r2SCAN+D4 gives antimony telluride (Sb2Te3) (#166) a theoretical bandgap of 0.3 eV. When it is measured, the band gap is 0.3 eV (300 K).
DFT (PBE) predicts that spinel CdCr2S4 (Fd-3m) has a harmonic mean of the directional hole effective masses of 1.689 m₀ and a highest spin moment of any atom of 2.721 μB. When it is measured, the ordered moment is 3 μB (normal cubic spinel, single crystal, for Cr, 2 K, SQUID magnetometry).
DFT-LDA predicts that intermetallic IrAl2 (#139) (remark: without LO-TO splitting) has a highest-frequency Γ mode without LO–TO splitting of 453 cm-1.
DFT (PBE) gives La2YTiO6 (P3m1) a total magnetic moment per atom of 0.1 μB/atom.
DFT (PBEsol) predicts that platinum silicide (PtSi) (#198) (at the lattice parameters of NiSi) has a nearest-neighbor distance averaged over all atoms of 2.287 Å and a mean distance d_avg of the 7 nearest atoms from the Pt site of 2.388 Å.
DFT (PBE) gives intermetallic AuNiPdSn (#156) (remark: doubtful) a Fermi-surface average of vF of 4.762 10⁵ m/s.
MS2 predicts that ScAlP2 (P3m1) (on the lattice of GaAlP2) has a harmonic mean of the directional hole effective masses of 1.729 m₀.
DFT (PBE) predicts that YCrO4 (I41/a) (+2% biaxial strain in the (001) plane) has a total magnetic moment per atom of 0.2 μB/atom.
WC gives a sheet of BiSbTe3 a theoretical bandgap of 0.7 eV.
DFT (PBE) predicts that ordered Zr0.25Ti0.75O2 (#8) (biaxially strained by -1% in the (100) plane) (remark: doubtful) has a conduction-band effective mass of 2.06 m₀.
r2SCAN+D3(BJ) gives RuO4 (C2/c) (at 2 GPa) a theoretical bandgap of 2.4 eV.
DFT-LDA predicts that zirconium tetrachloride (ZrCl4) (#13) (sheared by +2.4% between the [001] and [010] axes) has a strain energy of 0.561 meV per atom and a shear stress of 0.292 GPa.
DFT (PBEsol) predicts that ordered SnS0.5Se0.5 (#123) has a formation energy per atom of -0.4 eV/atom.
DFT (PBE) predicts that ordered Ga0.5Al0.5Sb (#8) (biaxially strained by -2% in the (001) plane) has a density of states N(E) averaged over approximately EF ± 0.2 eV of 0.405 states/eV per atom, a strain energy of 6.837 meV per atom and a ⟨σ∥⟩ (tension positive) of -2.304 GPa.
revPBE predicts that delafossite PtCoO2 ((11-20)-plane biaxial strain: +1.5%, cell clamped out of plane) has a density of states N(E) averaged over approximately EF ± 0.2 eV of 0.201 states/eV per atom and a Fermi-surface average of vF of 5.493 10⁵ m/s.
PBE+U gives magnesium copper manganese oxide (Mg6CuMnO8) (#123) a formation energy per atom of -2.7 eV/atom.
MACE-MPA-0 (machine-learned potential) predicts that ZnTiCo6C2 (P4/mmm) has a formation energy per atom of -0.1 eV/atom.
PBE+D3(BJ) predicts that Ta2W2Se5Te3 (#156) (biaxially strained by -0.75% in the (0001) plane) has a unit-cell parameter a of 3.382 Å, a unit-cell edge length c of 26.43 Å, a mass density of 9.562 g/cm3, a nearest-neighbor distance averaged over all atoms of 2.632 Å, a shortest center-to-vertex distance in the Se coordination polyhedron of 2.542 Å and a distance from Se to its farthest first-shell neighbor of 2.586 Å.
CHGNet 0.3.0 (machine-learned potential) predicts that CoPt (Pm-3m) (at 6 GPa) has an atomic volume of 13 Å³/atom. As measured, CoPt (P4/mmm) at ambient pressure has a volume of 13.34 Å³/atom (diffraction).
DFT (PBE) predicts that Al3P2As (#156) has a theoretical bandgap of 1.4 eV.
DFT (PBEsol) gives tantalum ruthenium silicide (TaRuSi) (#46) an atomic volume of 14 Å³/atom.
GFN1-xTB (tight binding) gives molybdenum rhenium sulfide (Mo3ReS8) (#187) (under 2 GPa) (remark: doubtful: it relaxed to a cell whose proportions differ from the given one's by over 8%) a theoretical bandgap of 0.0 eV.
DFT (PBEsol) predicts that Mg2Pb3S4Se (#44) (biaxially strained by +2% in the (001) plane) has a distance from Pb to its farthest first-shell neighbor of 3.147 Å and a strain perpendicular to the (001) plane of -1.330 %.
r2SCAN meta-GGA gives Sr3FeV2O9 (P-3m1) a highest spin moment of any atom of 3.990 μB.